CuCd2AlSe2S2 [Cm]
functional: r2SCAN+rVV10
bulk elastic modulus: 48 GPa

(10-14) InSn4Te5 surface [R-3m]
functional: r2SCAN+rVV10
work function: 4.6 eV

Mo2Si [I4/mcm]
functional: r2SCAN meta-GGA
ρ(300 K) for 8 nm × 8 nm wire (r2SCAN, SOC-corrected where applicable): 26.9 μΩ-cm
τ_Drude (300 K, r2SCAN, SOC-corrected where applicable): 6.0 fs
ρ_ph(77 K) from Ziman's formula (r2SCAN, with any SOC correction): 4.53 μΩ-cm
unscreened free-carrier plasma energy (r2SCAN meta-GGA, any SOC correction included): 4.85 eV
phonon-limited TCR at room temperature (r2SCAN, including any SOC correction): 0.375 % per K
resistivity anisotropy ρ_max/ρ_min (r2SCAN, with any spin-orbit correction): 2.36

La2SiP [Cmcm]
functional: r2SCAN meta-GGA
bulk elastic modulus: 71 GPa

SmPdSn [Pnma]
functional: r2SCAN meta-GGA
principal plasma energy ratio ħω_p,mid/ħω_p,max: 0.81
total solar absorptance of a smooth, flat surface: 51 %
T_vis (daylight, 10 nm thick film): 37 %
plasmonic figure of merit −ε′/ε″ at 633 nm: 0.00
reflectance at 633 nm: 45 %
polarization contrast in reflectance at 633 nm: 18 points

lanthanum scandium gallium garnet [Ia-3d]
functional: HSE06, on the structure from r2SCAN
electronic contribution to the relative permittivity at the HSE06 level: 3.77

(310) cobalt(II) chromite spinel surface
functional: r2SCAN meta-GGA
remark: may be polar
surface energy γ: 2.0 J/m^2

SrSi6N8 [Imm2]
functional: HSE06 hybrid DFT
calculated VBM–CBM gap: 4.5 eV
experimental value: band gap 3.6 eV (powder, diffuse reflectance edge)

tetragonal SrHfO3 [I4/mcm]
functional: DD-r2SCANH with spin-orbit coupling
minimum direct energy gap less the fundamental gap with the dielectric-dependent hybrid DD-r²SCANH: 0.00 eV

Gd2Co2Al [Immm]
functional: r2SCAN meta-GGA
TDDFT absorption depth at 30.4 nm: 16.9 nm
TDDFT absorption depth at 58.4 nm: 17.5 nm
TD-DFT reflectivity R at λ = 30.4 nm: 1.22 %
TD-DFT reflectivity R at λ = 58.4 nm: 1.8 %

(001) KBaBi2O6 surface [I-42m]
functional: r2SCAN meta-GGA
surface energy γ: 0.7 J/m^2

CoRu3 [P63/mmc]
functional: G0W0 from r2SCAN
G0W0 electron lifetime at 2 eV: 3.9 fs
inelastic mean free path of electrons at 2 eV from one-shot GW: 1.75 nm
inelastic mean free path of electrons at 5 eV from one-shot GW: 1.6 nm
quasihole lifetime at 2 eV from one-shot GW: 5.5 fs
hole λ_inel (2 eV, G₀W₀): 1.0 nm

In2SnTe [I-42d]
functional: r2SCAN meta-GGA
bulk elastic modulus: 36 GPa

Bi2SiO5 [Cmc21]
functional: Boltzmann equation in r2SCAN
proportion of κ_L due to wave-like phonon tunnelling at room temperature (Boltzmann equation, r2SCAN): 22.74 %
highest-to-lowest directional ratio of lattice thermal conductivity κ_l at room temperature obtained by solving the BTE with r2SCAN force constants: 3.03
lattice thermal conductivity along the least conductive direction at room temperature (BTE, r2SCAN): 1.06 W/m·K
average frequency-normalised phonon linewidth at room temperature (Boltzmann transport, r2SCAN): 4.21 %
κ_l,avg at room temperature (r²SCAN): 2 W/m·K

LaSb3S6 [P21/m]
functional: r2SCAN+rVV10
magnetic moment per atom: 0.0 μB per atom

Tb2MgS4 [Fd-3m]
functional: HSE06 hybrid DFT
remark: 4f levels left out
calculated VBM–CBM gap: 2.6 eV

Ge5Te6 [R-3m]
functional: HSEsol
atomic volume: 26 Å³ per atom

Cs4FeMo3O12 [Cc]
functional: r2SCAN+U
atomic volume: 21 Å³ per atom

Hf3Sn [I4/mmm]
functional: r2SCAN meta-GGA
theoretical density: 12.48 g/cm^3
E_hull (compound itself excluded from the hull): 14 meV/atom
atomization energy per atom: 5.86 eV per atom
D(E_F): 0.56 per eV per atom

Sr3Nd4O9 [Cc]
functional: r2SCAN+rVV10
atomic volume: 15 Å³ per atom

cadmium metagermanate ilmenite [R-3]
functional: HSE06 hybrid DFT
calculated VBM–CBM gap: 3.2 eV

shandite-type Ni3In2S2
functional: linear response in PBEsol
electron-phonon coupling constant λ: 0.26

Mn3Pt [P63/mmc]
functional: r2SCAN meta-GGA
bulk elastic modulus: 120 GPa
experimental value: Mn3Pt (Pm-3m): bulk modulus 111 GPa

Mn3Fe20B6 [Fm-3m]
functional: r2SCAN meta-GGA
shear modulus: 93 GPa
E-modulus: 236 GPa

Y2GeTe4 [C2/m]
functional: r2SCAN+rVV10
theoretical density: 5.54 g/cm^3
E_hull (compound itself excluded from the hull): 72 meV/atom
atomization energy per atom: 4.40 eV per atom

(021) YFe2Al10 surface [Cmcm]
functional: r2SCAN meta-GGA
surface energy γ: 1.4 J/m^2

ScMg2Ni [I4/mmm]
functional: r2SCAN meta-GGA
theoretical density: 3.36 g/cm^3
E_hull (compound itself excluded from the hull): 48 meV/atom
atomization energy per atom: 3.22 eV per atom
D(E_F): 0.61 per eV per atom

gadolinium oxyselenide [P-3m1]
functional: HSE06 hybrid DFT
calculated minimum direct energy gap: 3.36 eV
experimental value: band gap 3.6 eV (powder)

Li2ZnGeS4 [I-4]
functional: HSE06 hybrid DFT
calculated minimum direct energy gap: 4.00 eV
calculated band gap with SOC: 3.91 eV
theoretical density: 2.90 g/cm^3
E_hull (compound itself excluded from the hull): -24 meV/atom
experimental value: Li2ZnGeS4 (α, orthorhombic): density 2.922 g/cm³ (X-ray density); Li2ZnGeS4 (β, monoclinic, Pc): band gap 3.49 eV

TlBSe3 [Cc]
functional: r2SCAN+rVV10
calculated VBM–CBM gap: 1.0 eV

NdTeF [P4/nmm]
functional: r2SCAN+rVV10
ΔE_f: -2.9 eV per atom

B20 rhodium monosilicide, gap: HSE06, wavelength: 365, period: 100, width: 30, height: 150
functional: PBEsol, with independent particles
n (film, λ = 365 nm): 3.12
365 nm k value of the film: 2.06